crystal; symmetry; case; functional; mean atomic volume [Å^3/atom]; experiment
cubic niobium monosulfide; Fm3̄m; NSP calculation; r2SCAN; 16.0; NbS (P-6m2): volume = 15.55 Å³/atom (diffraction)
orthorhombic Zn₃₂CTe₂₄Se₈; Cmm2; NSP calculation; r2SCAN+rVV10; 26.5; -
cubic GaVFe₂; Fm3̄m; -; r2SCAN; 12.2; -
monoclinic Ga₄K₂O₇; P2₁/c; -; r2SCAN+rVV10; 13.7; -
cubic NiFe₆₄Si₆₃; Pm3̄m; -; PBEsol; 10.2; -
Co16CuSi15; Fm-3m; -; r2SCAN; 10.5; -
trigonal Sn₂Sr; P3̄m1; -; r2SCAN+rVV10; 32.5; -
hexagonal Ni₃Ti₂Ge; P6₃/mmc; -; r2SCAN; 12.8; -
rhombohedral Lu₁₆CaO₂₄; R3; NSP calculation; r2SCAN; 13.9; -
hexagonal NiCo₅; P6̄2m; -; r2SCAN+rVV10; 10.5; -
rhombohedral Be₃YAs₃; R3̄; -; r2SCAN+rVV10; 17.8; -
InAlSb2; P-4m2; -; HSE06; 32.0; -